rock-salt lutetium monosulfide was studied in r²SCAN, where its volume equals 19 Å³ per atom. In experiments on it, the volume is 19.21 Å³/atom (diffraction).